DFT (LDA) run on Nb2 O8 V1 W1 (space group P2/m, #10) finished: D(E) averaged from about 0.4 eV below to about 0.4 eV above EF = 0.508 states/eV per atom, near-EF spin polarization = 21.95 %, highest spin moment of any atom = 0.976 Bohr magnetons
DFT-PBE run on InGa3AlSb5 (space group Imm2), neutral Sb vacancy (site 3 of 5), 30-atom cell, from the pure elements finished: E_form = 2.84 eV
PBE+D3(BJ) run on ordered In0.75Ga0.25Se0.75S0.25 (space group P3m1, #156), phosphorus dopant on a sulfur site (PS), 1 out of 4 (remark: doubtful: the moment doesn't fit the electron count, so bands are partly filled on this k-mesh) finished: theoretical gap between the highest occupied and lowest unoccupied levels = 0.000 eV
MS2 run on ordered MoS1.5Se0.5 (space group P-1, #2), indium dopant on a molybdenum site (InMo) (next to 4 S and 2 Se), 1 out of 8 (remark: doubtful) finished: total magnetization of the cell = 0.498 Bohr magnetons, highest spin moment of any atom = 0.344 Bohr magnetons
SevenNet-0 (machine-learned potential) run on Cd2 Hf1 O6 Sn1 (space group Cm, #8) finished: maximum zone-centre phonon frequency ω_max of the modelled cell = 659.1 cm⁻¹, ΔE_mix vs. C2/m CdSnO3 and C2/m CdHfO3 = 3.576 meV/atom
DFT-PBEsol run on rocksalt sodium bromide (110) surface, thickness t = 4.2 Å finished: ionization potential = 6.20 eV
DFT (LDA) run on Al2 La1 O6 Y1 (space group R32, #155) (remark: doubtful) finished: mh* (harmonic average over directions) = 0.982 m0
DFT-PBEsol run on GaAlAs2 (space group Cm), (010) surface, 6.0 Å film finished: EA = 5.01 eV
DFT (LDA) run on Bi1 I6 Sb1 (space group P312, #149) finished: electron band mass = 0.32 m0
DFT-PBEsol run on ordered SnSe0.5Te0.25S0.25 (space group C2/m, #12) finished: ΔE_mix vs. R-3m Sn2SeTe and R-3m Sn2SeS = 14.32 meV/atom
MACE-MPA-0+D3(BJ) (machine-learned potential) run on zirconium(IV) silicate (space group F-43m, #216) finished: V/N = 24.0 A^3/atom [expt.: ZrSiO4 (I41/amd): volume = 10.93 Å³/atom (diffraction)]
SevenNet-0 (machine-learned potential) run on MgZn3F8 (space group Immm), neutral F vacancy (site 1 of 3), 36-atom cell, from the pure elements finished: E_form = 4.39 eV